First-principles data

Within vdW-DF-C09, Ga3Sc2Sb5 (Imm2) (on the lattice of Ga3Al2Sb5) is found to have a calculated band gap of 0.40 eV. O3-NaScO2 (R-3m) (-1.5% biaxial strain in the (0001) plane) was studied in GW (G0W0 from PBEsol), where its calculated band gap equals 6.44 eV. Within HSE06@PBE, Ta3Al3N8 (P-6) is found to have a calculated band gap of 2.07 eV. Within hybrid DFT (HSE06), SnNaP (P4/nmm) is found to have a calculated band gap of 0.00 eV. Experimentally, SnNaP (P63mc) has an optical gap of 0.95 eV (from a Tauc plot for an indirect gap, at an unstated temperature, by diffuse reflectance). Al2CuRh (P2/m) was studied in DFT-PBE, where its calculated band gap equals 0.00 eV. Fe2PCl (P4mm) (uniaxial strain ε = +2% along [110]) was studied in rev-vdW-DF2, where its calculated band gap equals 0.00 eV. Within DFT (r2SCAN), KMgSb (P4/nmm) is found to have a calculated band gap of 1.71 eV. Within DFT-PBE, RuNi (C2/m) (on the lattice of RuRh) is found to have a calculated band gap of 0.00 eV. In2Cd2O5 (P63/mmc) (lattice fixed to that of Zn2In2O5) was studied in DFT-PBE, where its calculated band gap equals 0.36 eV. Within RPBE, TiSi2O6 (C222) is found to have a calculated band gap of 3.97 eV. ScInO3 (R32) was studied in vdW-DF-cx, where its calculated band gap equals 2.69 eV. Within MS2, rhombohedral FeLaO3 (R-3c) (under 6 GPa) is found to have a calculated band gap of 1.29 eV.